With r2SCAN, we obtain for AgGaSe2 [P-4m2] (+2.4% uniaxial strain along [110]) (remark: without LO-TO splitting) a top optical phonon of 264 cm-1. In experiments on unstrained AgGaSe2 (I-42d), the highest zone-centre phonon is 254.8 cm⁻¹ (Raman scattering).

Calculations on Al1 As6 B1 Ga4 [P3m1, no. 156] (fixed Ga4AlBP6 cell) with r2SCAN0 yield a computed band gap of 1.75 eV.

With PET-OMAD-S (machine-learned potential), we obtain for Al3 P1 Sb2 [I-4m2, no. 119] (-3% equibiaxial strain in (001)) an energy relative to the unstrained cell of 13.01 meV/atom and a mean in-plane stress, positive in tension of -2.729 GPa.

With r2SCAN, we obtain for Ag1 Lu1 Sn1 [P6_3mc, no. 186] a resistivity from phonons at 300 K (in the basal plane) of 20.23 μΩ cm, a resistivity from phonons at 300 K (along c) of 59.40 μΩ cm, an electron-phonon coupling constant λ of 0.102 and an electrons' mean free path at 300 K of 25.52 nm.

With PBEsol, we obtain for V2B3 [Cmcm] (-1% biaxial strain in the (001) plane) a lowest optical phonon at the zone centre (negative if imaginary) of 203.6 cm⁻¹.

With PET-OMAD-S (machine-learned potential), we obtain for Ca1 Ga1 Ge1 Rh3 [P-6m2, no. 187] a lowest optical phonon at the zone centre (negative if imaginary) of 62.49 cm⁻¹.

With r2SCAN+D3(BJ), we obtain for Lu3InS6 [R3] (remark: doubtful: it includes the strain energy of another functional's geometry) an energy of formation of -2.00 eV/atom.

With r2SCAN, we obtain for As1 Cl4 F1 Fr2 O1 [I4mm, no. 107] (uniaxial strain ε = -0.8% along [001]) a volume of 29.5 Å³/atom.

Calculations on Mo2 Rh1 [I4/mmm, no. 139] with r2SCAN yield a lattice constant a of 2.698 Å, a lattice constant c of 12.33 Å, a density of 10.91 g/cm³ and a mean distance to the nearest neighbour of 2.698 Å.

Calculations on ordered In0.2Al0.8P0.8Sb0.2 [R3m, no. 160] (uniaxial [11-20] strain of +3%, laterally clamped) with PET-OMat-S (machine-learned potential) yield an energy relative to the unstrained cell of 7.379 meV/atom and a uniaxial stress, positive in tension of 3.290 GPa.

Calculations on Ge1 Si3 Ti1 W1 [C2, no. 5] with PBEsol yield an energy of formation of -0.44 eV/atom.

With r2SCAN, we obtain for Au1 Ga1 Se2 [P-4m2, no. 115] a density of 7.164 g/cm³, a mean distance to the nearest neighbour of 2.489 Å, a lattice constant a of 4.001 Å, a lattice constant c of 6.148 Å and a mean distance from the Au site to its 4 nearest neighbours of 2.595 Å.

Calculations on TiCrN [P4/nmm] with r2SCAN yield a volume of 10.3 Å³/atom.

Calculations on Ga3 Ir1 Rh2 [P4/mmm, no. 123] with rSCAN yield a computed band gap of 0.00 eV.

Calculations on Rb2CdF2Cl2 [I4/mmm] (at 4.5 GPa) with PET-MAD-S 1.6+D3(BJ) (machine-learned potential) yield a lowest optical phonon at the zone centre (negative if imaginary) of 62.01 cm⁻¹.

With SevenNet-l3i5 (machine-learned potential), we obtain for Hf1 In2 Mg1 O6 [R3, no. 146] (uniaxial [11-20] strain of -4.5%, laterally clamped) a lowest optical phonon at the zone centre (negative if imaginary) of 121.8 cm⁻¹.

With TM, we obtain for ordered Sc0.5Ga0.5N [R-3m, no. 166] (uniaxial strain ε = -2% along [0001]) a volume of 10.3 Å³/atom.

Calculations on Ac1 In1 Se2 [R-3m, no. 166] with PET-OMat-S (machine-learned potential) yield a lowest optical phonon at the zone centre (negative if imaginary) of 37.93 cm⁻¹.

Calculations on Au9 Hf2 Ti1 [P-3m1, no. 164] with optB88-vdW yield a density of states within about 0.4 eV of the Fermi level of 1.058 states/eV per atom, a spin polarisation near the Fermi level of 18.32 % and a largest spin moment on one atom of 1.369 μB.

With HSE12s, we obtain for Hf1 N3 Sc2 [Immm, no. 71] a volume of 11.3 Å³/atom.

Calculations on ordered Cd0.75Zn0.25S0.25Te0.75 [R3m, no. 160] with r2SCAN+D3(BJ) yield a hole mass (harmonic mean over directions) of 0.234 m_e.

Calculations on Ag1 Ba1 Si1 [P6_3/mmc, no. 194] (fixed BaCuSi cell) with r2SCAN yield a mean distance to the nearest neighbour of 2.765 Å and a mean distance from the Ag site to its 3 nearest neighbours of 2.411 Å.

Calculations on K1 Lu2 Nb1 O6 [C2/m, no. 12] with PBEsol yield a computed band gap of 3.37 eV.

With PBEsol+DMFT, we obtain for Cu4SSeTe2 [P3m1] a largest lasting moment of a d shell in the paramagnet of 0.027 μB, a largest instantaneous moment of a d shell of 0.473 μB and a mass enhancement of the quasiparticles of 1.015.